formula; space group; case; functional; calculated band gap [eV]; experiment
WMoO4; -; sheet; hybrid DFT (HSE06); 1.73; -
intermetallic CoCu2; I4/mmm; +3.6% [001]/[100] shear strain; DFT-PBEsol; 0.00; -
Al3B3N5As; Amm2; -; hybrid DFT (HSE06); 0.00; -
4H-tin disulfide; P63mc; -; GW (G0W0 from PBE); 1.92; band gap = 2.22 eV (4-layer polytype, optical absorption)